Simulation summary

Zr5InBi3 (P63/mcm) by r²SCAN → bulk elastic modulus 103 GPa
r-boron monosulfide by HSE06 → calculated VBM–CBM gap 2.93 eV; vs lab value: band gap 3.1 eV (rhombohedral layered r-BS, powder, 300 K, UV-visible absorption spectroscopy)
tetragonal MgCdSi₂As₄ (I4̄) by HSE06 → volume 23.7 Å3/atom
monoclinic Ti₄₇MoIn₁₆ (Cm) by r²SCAN → formation energy -0.19 eV atom⁻¹
orthorhombic Sc₅Sb₂ (Cmcm), compare: mixture by RPBE → volume V from the Hammer–Hansen–Nørskov functional (RPBE) 24.33 Å3/atom, RPBE enthalpy of formation ΔH_f at 0 K -0.633 eV atom⁻¹, largest magnetic moment on any atom in GGA-RPBE 0.25 μB
cubic cesium aluminate (Fd3̄m) by r²SCAN → formation energy -2.77 eV atom⁻¹
scheelite-type hafnium germanate, (001) surface by the study of adsorption in HSE06+D4 (starting from r2SCAN's structures) → energy of adsorption of H₂O from the D4-corrected HSE06 hybrid functional -1.01 eV, energy of adsorption of NH₃ from the D4-corrected HSE06 hybrid functional -1.15 eV, HSE06+D4 adsorption energy difference (H₂O minus NH₃) 0.14 eV
BaMg6Si2 (P4/mmm) by r²SCAN → total magnetic moment per atom 0.00 μB per atom
rhombohedral Pd₃PtAl₃Si (R3), (112̄0) surface by r²SCAN → E_surf 1.60 J/m2
orthorhombic Ca₇PdPt₂₄O₄₈ (Cmmm) by GGA-PBEsol → calculated VBM–CBM gap 0.13 eV
CaScSb (I4/mmm) by GGA-PBEsol → G-modulus 32 GPa, Young's modulus 80 GPa
orthorhombic SnPOF₇ (Pbca) by HSE06 → calculated lowest direct bandgap 7.03 eV
cubic Mg₃Hg₁₂RuS₁₆ (I4̄3m), (112) surface by r²SCAN → E_surf 0.33 J/m2
trigonal Ta₂CTe₂ (P3̄m1), (0001) surface by LDA → WF 4.52 eV
monoclinic Cu₂CdGeSe₂S₂ (C2), As substituting for S (AsS) by the study of a defect (r2SCAN, against HSE06's band edges) → defect formation energy (DFE) with E_F at the center of the band gap, under defect-favoring growth conditions 1.07 eV
monoclinic Mg₈Tl (C2/m), (201̄) surface by r²SCAN → WF 3.81 eV
Y2W2O7 (Cm) by r2SCAN+rVV10 → formation energy -2.88 eV atom⁻¹
orthorhombic SrCuO₂ by r2SCAN+U → largest site-resolved magnetic moment 0.58 μB, saturation magnetization 0.00 T, ferromagnetic stabilization energy relative to the lowest competing magnetic order -158 meV per magnetic atom
orthorhombic Dy₃Co₃Zn (Cmcm) by r2SCAN+rVV10 → bulk elastic modulus 90 GPa
triclinic La₃Si₂O (P1̄), (112) surface by r2SCAN+rVV10 (remark: perhaps lowered by a distortion) → E_surf 0.88 J/m2
Cu2CdGeTe3S (Cm), (10-1) surface by r2SCAN+rVV10 (remark: may be polar) → E_surf 0.54 J/m2
triclinic PbPt₇(SO₄)₈ (P1̄) by HSE06 → formation energy -1.01 eV atom⁻¹
tetragonal CaNi₂As₂ (I4/mmm) by r²SCAN → ρ 6.26 g/cc, energy above the convex hull of competing phases -20 meV per atom, cohesive energy 4.14 eV atom⁻¹, total density of states (TDOS) at E_F 0.46 per eV per atom
Y2NiIr3 (R-3m), (0001) surface, no spin by r²SCAN → WF 2.95 eV
monoclinic SbSe₂ (C2/m), (001) surface by r2SCAN+rVV10 → semilocal EA 4.15 eV, semilocal ionisation potential IP = E_vac − E_V 4.91 eV
orthorhombic CsNdZnTe₃ (Cmcm) by DD-RSH-CAM (remark: 4f levels left out) → calculated lowest direct band-to-band transition energy minus band gap in DD-RSH-CAM 0.06 eV
rhombohedral Sc₄P₃Te (R3̄m) by r²SCAN → volume 20.3 Å3/atom
monoclinic SrWN₃ (C2/c) by r²SCAN → static dielectric constant for point-charge screening 15.2
L12 PdCu₃ (Pm3̄m), neutral missing Pd atom (VPd), Pd-rich by r²SCAN → energy of formation 1.84 eV
hexagonal Zr₅Pb₃Si (P6₃/mcm), (213̄0) surface by r²SCAN → E_surf 1.43 J/m2
tetragonal Ba₃GaO₅ (I4/mcm), (112) surface by r²SCAN → E_surf 0.65 J/m2
monoclinic Ti₁₆NiSi₃₁ (C2) by r²SCAN → bulk elastic modulus 147 GPa